Computed values

Q: What does PBE+D3(BJ) give for GeSSe (#156)?
A: The shear modulus (Hill average) is 22.61 GPa, the Young's modulus (Hill average) is 56.90 GPa, the elastic constant C12 is 42.24 GPa, the elastic constant C13 is 15.97 GPa, the elastic constant C33 is 32.65 GPa and the elastic constant C44 is 11.02 GPa.

Q: What does DFT-PBE give for Si5NbC3N3 (#156)?
A: The density of states within about 0.4 eV of the Fermi level is 0.141 states/eV per atom.

Q: What does CHGNet 0.3.0 (machine-learned potential) give for In2Ga3P2As3 (Imm2) (-4.5% uniaxial strain along [001], other dimensions held)?
A: The energy relative to the unstrained cell is 9.860 meV/atom and the uniaxial stress, positive in tension is -2.900 GPa.

Q: What does DFT-r2SCAN give for InGaSe3 (#12)?
A: The energy of formation is -0.5 eV per atom.

Q: What does DFT-PBEsol give for FeAsS (#14)?
A: The shortest distance from As to its first shell of neighbours is 2.347 Å and the longest distance from As to its first shell of neighbours is 2.384 Å.

Task: estimate the DFT-PBEsol result for Co2Pt2GaGe (#187) (lattice fixed to that of Co2Pt2SiGe).
Answer: mean distance to the nearest neighbour 2.466 Å and mean distance from the Ga site to its 11 nearest neighbours 2.616 Å

As measured, Mo (Im-3m) has a volume of 15.57 Å³/atom (diffraction).
Task: estimate the DFT-PBE result for Mo (#229).
Answer: volume 16 Å³ per atom

Q: What does LAK give for Pb2HfTiO6 (#160)?
A: The mean electron mass is 1.45 electron masses.